Compound & Space group & System & Method & Remark & Result & expt. \\
\hline
rhombohedral KIrS$_2$ & #160 & - & GW (G₀W₀@HSE06) & - & computed band gap 2.49 eV & - \\
trigonal SnSi$_2$Ge$_3$ & #156 & ε$_{biax}$ = -1% in the (0001) plane & PET-OMat-S (machine-learned potential) & - & volume 24.1 Å³/atom & - \\
TiAu2 & P2/m & - & r2SCAN+rVV10 & - & volume 17.0 Å³/atom & TiAu2 (I4/mmm): volume = 16.74 Å³/atom (diffraction) \\
Y2NaAgS4 & Pm & - & r2SCAN & - & highest zone-centre vibration of the computed cell 312.1 cm⁻¹ & - \\
tetragonal TaTiSb & #129 & - & HSE06 & - & volume 18.6 Å³/atom & - \\
orthorhombic K$_2$Li$_2$TiTe$_4$ & #21 & - & PBEsol & - & hole mass (harmonic mean over directions) 0.546 m_e; shear modulus (Hill average) 7.02 GPa; Young's modulus (Hill average) 18.20 GPa; Poisson's ratio (Hill average) 0.296; longitudinal speed of sound in a polycrystal 2.529 km/s & - \\
orthorhombic WIn$_2$SbO$_8$ & #65 & - & PBEsol & - & formation energy -1.74 eV/atom & - \\
rhombohedral NbAgCo$_3$Ni & #160 & ε$_{biax}$ = -0.75% in the (0001) plane & vdW-DF-cx & - & computed band gap 0.00 eV & - \\
orthorhombic Ti$_3$VRh$_2$Pt$_2$ & #69 & - & r2SCAN+SOC & not the ground state; doubtful: it includes the strain energy of another functional's geometry & formation energy -0.77 eV/atom & - \\
tetragonal ZrTa$_5$Pt$_2$ & #115 & - & EAM (force field) & - & volume 18.6 Å³/atom & - \\
trigonal Cd$_5$ZnSe$_3$Te$_3$ & #156 & - & r2SCAN & - & volume 30.9 Å³/atom & - \\
Sr2HfS4 & I4/mmm & - & PBEsol & - & elastic Debye temperature 300.4 K & - \\